## Cd2ZnSeTe2 (I-4m2), applied [001]–[100] shear of +2.4%
PET-OMat-S+D3(BJ) (machine-learned potential) results
remark: without LO-TO splitting
maximum zone-center phonon frequency (no LO-TO splitting): 188 cm⁻¹

## In3Ga2P3Sb2 (R3m)
GGA-PBEsol results
remark: without LO-TO splitting
maximum zone-center phonon frequency (no LO-TO splitting): 344 cm⁻¹

## In2Ga3BSb6 (Pmm2)
PET-OMat-S (machine-learned potential) results
remark: without LO-TO splitting
maximum zone-center phonon frequency (no LO-TO splitting): 443 cm⁻¹

## C11b Cr2Al (I4/mmm), (110) in-plane biaxial strain of -1.6%
MACE-MPA-0 (machine-learned potential) results
remark: without LO-TO splitting
maximum zone-center phonon frequency (no LO-TO splitting): 365 cm⁻¹

## Ba3Fe2PbO9 (P-3m1)
GGA-PBEsol results
remark: not the ground state; without LO-TO splitting
maximum zone-center phonon frequency (no LO-TO splitting): 512 cm⁻¹

## Mg2ScSn (P4/mmm), +2.4% biaxial strain in the (001) plane
r²SCAN results
remark: without LO-TO splitting
maximum zone-center phonon frequency (no LO-TO splitting): 268 cm⁻¹

## BCl3 (P63/m), at 2 GPa
PET-OMat-S+D3(BJ) (machine-learned potential) results
remark: without LO-TO splitting
maximum zone-center phonon frequency (no LO-TO splitting): 924 cm⁻¹

## rhombohedral KNbO3, applied [11-20]–[1-100] shear of +4.5%
GGA-PBEsol results
remark: without LO-TO splitting
maximum zone-center phonon frequency (no LO-TO splitting): 576 cm⁻¹
observed: unstrained KNbO3 (R3m): highest zone-centre phonon 600 cm⁻¹ (A1(TO) frequency)

## YAl2 (P6/mmm), (0001) in-plane biaxial strain of +2%
MACE-MPA-0 (machine-learned potential) results
remark: without LO-TO splitting
maximum zone-center phonon frequency (no LO-TO splitting): 307 cm⁻¹

## Ta4CO (C2/m)
SevenNet-0 (machine-learned potential) results
remark: without LO-TO splitting
maximum zone-center phonon frequency (no LO-TO splitting): 613 cm⁻¹

## Sc2SbBi (P6_3/mmc), (0001) in-plane biaxial strain of +0.5%
GGA-PBEsol results
remark: without LO-TO splitting
maximum zone-center phonon frequency (no LO-TO splitting): 245 cm⁻¹

## TaAlCu4 (F-43m)
r²SCAN results
remark: without LO-TO splitting
maximum zone-center phonon frequency (no LO-TO splitting): 373 cm⁻¹